Calculated properties

With DFT-HSE06, we obtain for a (001) slab of perovskite CaIrO3 (7.9 Å film) a calculated band gap of 0.00 eV. As measured, bulk CaIrO3 (post-perovskite, Cmcm) has a band gap of 0.34 eV (resistivity).